DFT results

Formula & Space group & Case & Theory & Lattice parameter along the a axis [Å] & c [Å] & Mass per unit volume [g/cm^3] & Average nearest-neighbor distance [Å] & measured \\
\hline
strontium iron oxide (SrFeO2) & P4/mmm, tetragonal & nonmagnetic calculation & DFT-LDA & 3.677 & 3.582 & 6.015 & 2.021 & SrFeO2 (P4/mmm): a = 3.991, c = 3.475 Å (diffraction) \\